HSE06 run on Zr₃Au₃Zn₃Al₂Ga [P1̄] finished: computed band gap = 0.0 eV
r2SCAN run on Ta₂NiSi₃ [Fmmm] finished: volumetric mass density = 9.870 g/cm^3, mean nearest-neighbour (NN) spacing = 2.329 Å, cell length a = 6.682 Å, b-axis lattice constant = 7.777 Å, c lattice constant = 13.08 Å, ⟨d⟩ from the Ta site to its 12 NNs = 2.775 Å
PBEsol+DMFT run on Mn₃FeCo₂Ni₆ [Pmm2], (001)-plane biaxial strain: -1% finished: largest screened d-shell local moment in the paramagnetic phase = 3.071 μ_B, max. instantaneous d moment = 3.353 μ_B
HSE06 run on UGe2 [Cmmm], +1.5% biaxial strain in the (100) plane finished: computed band gap = 0.0 eV [experimental value: unstrained UGe2 (Cmmm): band gap = 0 eV (a metal, no gap)]
r2SCAN run on V₂CrSi₆ [C222], (100)-plane biaxial strain: +3% finished: cell volume per atom = 13 A^3/atom
mBEEF run on C14H24N2NiO15P4 [C2/c], at 2 GPa finished: net magnetic moment μ = 0.0 μB/atom
TASK run on Cu3TeS3F [R3m] finished: hole effective mass (harmonic mean over directions) = 0.683 m₀
HSE06 run on BaAuZn₂Ge [I4mm] finished: wavenumber of the lowest-lying optical phonon at the Brillouin zone centre (negative if imaginary) = 72.29 cm-1
MACE-MPA-0 (machine-learned potential) run on Ti₂ZnGa₃ [Cmmm] finished: G_VRH = 68.43 GPa, isotropic Young's modulus in the Voigt–Reuss–Hill (VRH) scheme = 170.7 GPa, Poisson's ratio νH in the Hill approximation = 0.248, polycrystalline longitudinal sound velocity = 5.548 km/s, S-wave velocity of the polycrystalline material = 3.213 km/s, θD^el = 426.2 K
LDA run on BiMnF₆ [R3̄], at the lattice parameters of BiRuF₆ finished: DOS within ~0.2 eV of EF = 0.431 states/eV per atom, near-EF spin polarization = 100 %, maximum spin magnetic moment on a single atom = 3.599 μ_B
MS-B86bl run on ScSiIO6 [P312] finished: conduction-band effective mass = 0.76 m₀
PBEsol run on Fe₃CoAl₄ [P4/mmm] finished: cell volume per atom = 11 A^3/atom
HISS run on HfZrB4 [P6/mmm], -1% biaxial strain in the (10-10) plane finished: DOS within ~0.2 eV of EF = 0.086 states/eV per atom, energy difference ΔE with respect to the unstrained lattice = 4.317 meV atom⁻¹, average in-plane stress (σxx + σyy)/2 (tensile > 0) = -7.096 GPa
r2SCAN+D3(BJ) run on SeO2Cl2 [Fdd2], at 4 GPa finished: distance from Se to its farthest first-shell neighbor = 1.604 Å, ΔV/V = -17.47 %
vdW-DF-C09 run on NaBSe₂ [I4̄2d] finished: cell volume per atom = 20 A^3/atom
MACE-MPA-0+D3(BJ) (machine-learned potential) run on IrIn₆O₁₂ [R3̄] finished: heat of formation = -1.6 eV atom⁻¹